Crystal; Symmetry; Case; Functional; Remark; Result; experiment
CdSiN2; P3m1, #156; at the lattice parameters of ZnSiN2; PET-OMAD-S (machine-learned potential); -; "second-order elastic constant C44 53.00 GPa; νH 0.410; polycrystalline longitudinal sound velocity 7.248 km/s; polycrystalline transverse sound velocity 2.826 km/s; Debye temperature from elastic wave velocities 436.1 K"; -
NbTa2N3; P-6m2, #187; -; PET-OMAD-S (machine-learned potential); -; cell volume per atom 10.6 Å³/atom; -
SiO2 (silica); I41/amd, #141; under an applied pressure of 9 GPa; CHGNet 0.3.0 (machine-learned potential); -; cell volume per atom 8.3 Å³/atom; SiO2 (P3221) at ambient pressure: volume = 13.03 Å³/atom (diffraction)
Cd2K3Cl7; I4/mmm, #139; at the lattice parameters of K3Mn2Cl7; GGA-PBE; -; "mean nearest-neighbour distance 2.710 Å; mean distance between the cadmium site and the 6 closest atoms 2.566 Å"; -
Ag2CuSb; Pmn21; -; PBE+D3; -; enthalpy of formation 0.04 eV atom⁻¹; -
AlGaAsSb; P3m1, #156; (0001) plane strained biaxially by +1%; PBE+D3(BJ); -; calculated lowest direct band-gap energy E_dir 0.209 eV; -
BN (boron nitride); F-43m, #216; (001) plane strained biaxially by +2%; GW (G₀W₀@LDA); -; calculated Eg 5.75 eV; unstrained BN (zincblende, F-43m): band gap = 6.3 eV (single crystal, indirect, band edge emission)
perovskite SrTaNO2; I4/mcm; +1.2% biaxial strain in the (001) plane; PET-MAD-S 1.6 (machine-learned potential); -; cell volume per atom 13.2 Å³/atom; -
SiC (silicon carbide); P63/mmc, #194; -; non-SCC DFTB (tight binding); -; cell volume per atom 11.5 Å³/atom; SiC (R3m): volume = 10.34 Å³/atom (diffraction)
cesium silver antimony chloride double perovskite; Fm-3m, #225; (110) plane strained biaxially by +1%; PET-OMAD-S+D3(BJ) (machine-learned potential); -; "strain energy 0.825 meV atom⁻¹; mean in-plane normal stress in the tension-positive convention 0.456 GPa"; -
ZrPbBa2O6; P4/mmm, #123; -; MACE-MPA-0 (machine-learned potential); -; "second-order elastic constant C44 60.08 GPa; νH 0.272; polycrystalline longitudinal sound velocity 5.536 km/s; polycrystalline transverse sound velocity 3.100 km/s; Debye temperature from elastic wave velocities 408.4 K"; -
LaAl3O6; R3; -; HSE06@PBE; -; calculated lowest direct band-gap energy E_dir 6.349 eV; -
ferroelectric LiNbO3; R3c; +1.5% biaxial strain in the (0001) plane, other dimensions held; GGA-PBE; -; calculated Eg 3.51 eV; unstrained LiNbO3 (R3c): optical gap = 3.91 eV (UV absorption edge at an absorption coefficient of 20 cm-1)
BiSbSe2Te; -; sheet; HSE06@PBE; -; conduction band minimum below the vacuum level 4.44 eV; -
ordered Sc0.8In0.2N; Immm, #71; +1.2% uniaxial strain parallel to [001]; r²SCAN; -; "orientationally averaged effective hole mass (harmonic average) 0.469 m₀; strain energy 1.723 meV atom⁻¹; uniaxial stress (+ tensile, − compressive) 4.170 GPa"; -
Al2CuPt; P4/mmm, #123; -; GGA-PBEsol; -; "density of states within about 0.2 eV of the Fermi energy 0.249 states/eV per atom; avg. Fermi velocity vF 10.47 10⁵ m/s; shear modulus (VRH average) 49.64 GPa; aggregate Young's modulus Y (VRH) 135.5 GPa; second-order elastic constant C11 257.6 GPa; second-order elastic constant C12 86.21 GPa"; -
Al5InN6; P31m; +3% biaxial strain in the (0001) plane, other dimensions held; PBEsol+D3(BJ); -; "strain energy 27.86 meV atom⁻¹; mean in-plane normal stress in the tension-positive convention 12.89 GPa"; -
GaN; P63/mmc; at 3 GPa; GGA-PBE; doubtful: the pseudopotential, basis or grid may have caused an error; calculated Eg 1.23 eV; GaN (wurtzite, P63mc) at ambient pressure: band gap = 3.45 eV (298 K)
2H-WS2; P63/mmc; -; rev-vdW-DF2; -; "shear modulus (VRH average) 43.50 GPa; aggregate Young's modulus Y (VRH) 105.0 GPa; second-order elastic constant C11 243.6 GPa; second-order elastic constant C12 53.85 GPa; second-order elastic constant C13 10.77 GPa"; WS2 (P63/mmc): Young's modulus = 302.4 GPa (monolayer)
FeRuBi2O6; R3, #146; -3% uniaxial strain parallel to [0001]; r²SCAN; -; "density of states within about 0.2 eV of the Fermi energy 0.490 states/eV per atom; spin polarisation near the Fermi level 58.76 %; largest local magnetic moment (spin contribution) 3.969 μ_B"; -
VF2Cl; P4/mmm, #123; (110) plane strained biaxially by +1%; GGA-PBE; -; "cell parameter a 3.892 Å; unit-cell edge length c 4.824 Å; calculated density 2.828 g/cm^3; mean nearest-neighbour distance 2.062 Å; shortest bond length from Cl to its first coordination sphere 2.412 Å; distance from Cl to its farthest first-shell neighbor 2.412 Å"; -
ordered W0.5Mo0.5; Cmmm, #65; -; GGA-PBEsol; -; "density of states within about 0.2 eV of the Fermi energy 0.530 states/eV per atom; shear modulus (VRH average) 140.1 GPa; aggregate Young's modulus Y (VRH) 363.9 GPa; energy relative to the CsCl-type phase 5.30 meV atom⁻¹"; -
γ-silicon nitride; -; -; HSEsol; -; calculated lowest direct band-gap energy E_dir 4.683 eV; band gap = 4.8 eV (cubic spinel, powder, soft X-ray absorption and emission spectroscopy)
FeGeSi; Ima2; +5.4% shear strain between [001] and [100]; GGA-PBEsol; -; "density of states within about 0.2 eV of the Fermi energy 0.413 states/eV per atom; spin polarisation near the Fermi level -23.88 %; largest local magnetic moment (spin contribution) 1.269 μ_B"; -
ZrHf2S2Se4; -; isolated sheet, in-plane strain: -2%, biaxial; MACE-MPA-0+D3(BJ) (machine-learned potential); -; "strain energy 8.709 meV atom⁻¹; mean in-plane stress (σxx + σyy)/2 (negative in compression) -1.862 N/m"; -
Mo2WS4TeSe; -; isolated sheet, in-plane strain: +3%, biaxial; GGA-PBEsol; doubtful; conduction band minimum below the vacuum level 4.07 eV; -
BeCl2 (beryllium chloride); P-3m1, #164; -0.8% uniaxial strain parallel to [1-100]; PBE+D3(BJ); doubtful; unit-cell edge length c 5.758 Å; -
GaIn2Y3N6; P4mm, #99; -; r²SCAN; -; calculated lowest direct band-gap energy E_dir 1.008 eV; -
GeSi2; P-3m1, #164; +2% biaxial strain in (0001), no Poisson relaxation; LDA; -; "orientationally averaged effective hole mass (harmonic average) 0.216 m₀; strain energy 11.15 meV atom⁻¹; mean in-plane normal stress in the tension-positive convention 4.215 GPa"; -
CuAuO; Cmme, #67; -; GGA-PBE; -; "calculated density 9.599 g/cm^3; mean nearest-neighbour distance 1.946 Å; cell parameter a 6.239 Å; unit-cell edge length c 4.391 Å"; -
Fe2O3; R-3c; +2% biaxial strain in the (0001) plane; MACE-MPA-0 (machine-learned potential); -; cell volume per atom 11.1 Å³/atom; unstrained Fe2O3 (C2/c): volume = 10.07 Å³/atom (293 K, diffraction)
Pd5PtMn2; P4/mmm, #123; (110) plane strained biaxially by -1.6%; GGA-PBEsol; -; "density of states within about 0.2 eV of the Fermi energy 1.061 states/eV per atom; spin polarisation near the Fermi level 12.17 %; largest local magnetic moment (spin contribution) 3.779 μ_B; strain energy 7.755 meV atom⁻¹; mean in-plane normal stress in the tension-positive convention -5.416 GPa"; -